Task: estimate the evGW0@r2SCAN result for nitrogen replacing oxygen (N_{O}) in SrLa₂RuO₆ (space group R3̄) (substituted fraction x = 1/24) (remark: doubtful: the run may have ended in a false, metastable or unconverged electronic or spin state).
Answer: computed max. energy gap near E_F 1.375 eV and computed gap between the highest occupied and lowest unoccupied levels 1.375 eV

Task: estimate the GW (G₀W₀@PBE) result for beta-CuCNS (space group R3m).
Answer: computed max. energy gap near E_F 3.115 eV and computed gap between the highest occupied and lowest unoccupied levels 3.115 eV
In experiments on it, the band gap is 3.6 eV (beta, hexagonal (rhombohedral), powder, UV-visible absorption).

Task: estimate the hybrid DFT (HSE06) result for iodine replacing bromine (I_{Br}) in Cs₂AgBiBr₆ (space group I4/mmm) (substituted fraction x = 1/18).
Answer: computed max. energy gap near E_F 1.991 eV and computed gap between the highest occupied and lowest unoccupied levels 1.991 eV
As measured, undoped Cs2AgBiBr6 (double perovskite, Fm-3m) has a band gap of 1.95 eV (single crystal, indirect).

Q: What does r2SCAN+rVV10 give for Nb substituting for Sr in SrAl4O7 (space group C2/c) (1 in 4)?
A: The computed max. energy gap near E_F is 3.118 eV and the computed gap between the highest occupied and lowest unoccupied levels is 1.277 eV.
Experiment gives SrAl4O7 (C2/c) an optical gap of 5.11 eV (powder, doped with 15% Dy3+, combustion synthesis, UV absorption).

Q: What does SCAN give for a neutral Cd-on-Zn antisite (site 3 of 3) in MgCdZn3O5 (space group Cm) (30-atom cell)?
A: The computed max. energy gap near E_F is 1.051 eV and the computed gap between the highest occupied and lowest unoccupied levels is 1.051 eV.

Q: What does hybrid DFT (HSE06) give for a neutral vacancy on the gallium sublattice (V_{Ga}) (site 3 of 4) in InGa₂P₂As (space group P3m1) (36 atoms/cell)?
A: The computed max. energy gap near E_F is 0.510 eV and the computed gap between the highest occupied and lowest unoccupied levels is 0.000 eV.

Task: estimate the DD-RSH-CAM result for a neutral interstitial copper atom (Cuᵢ) in LaNbO₄ (space group P2/c) (24 atoms/cell) (remark: doubtful: a missing or small moment may come from starting with too little spin, or none).
Answer: computed max. energy gap near E_F 3.657 eV, computed gap between the highest occupied and lowest unoccupied levels 0.000 eV, net μ_spin per cell 0.000 μB and largest atomic spin magnetic moment 0.000 μB
Experimentally, LaNbO4 (C2/c) has an optical gap of 4.35 eV (from a fit that allows for excitons, at an unstated temperature, by diffuse reflectance, on a powder).

Q: What does hybrid DFT (HSE06) give for platinum replacing iron (Pt_{Fe}) in LiLa₂FeO₆ (space group R3̄) (substituted fraction x = 1/4) (remark: not the ground state; doubtful)?
A: The computed max. energy gap near E_F is 1.109 eV.

Task: estimate the hybrid DFT (HSE06) result for Si substituting for P (site 1 of 4) in Ga5AlP6 (space group Pmm2) (1 in 12).
Answer: computed max. energy gap near E_F 1.565 eV and computed gap between the highest occupied and lowest unoccupied levels 0.000 eV

Task: estimate the PBEsol+U result for delafossite LaCuO₂.
Answer: computed max. energy gap near E_F 2.927 eV and computed gap between the highest occupied and lowest unoccupied levels 2.927 eV

Q: What does r2SCAN+D3(BJ) give for silver replacing zinc (Ag_{Zn}) (site 1 of 2) in Sr₂Zn₂As₃ (space group C2/m) (substituted fraction x = 1/12)?
A: The computed max. energy gap near E_F is 0.424 eV and the computed gap between the highest occupied and lowest unoccupied levels is 0.000 eV.

Task: estimate the HSEsol result for lead replacing indium (Pb_{In}) in InGeI₃ (space group Cmcm) (substituted fraction x = 1/6).
Answer: computed max. energy gap near E_F 1.859 eV and largest atomic spin magnetic moment 0.091 μB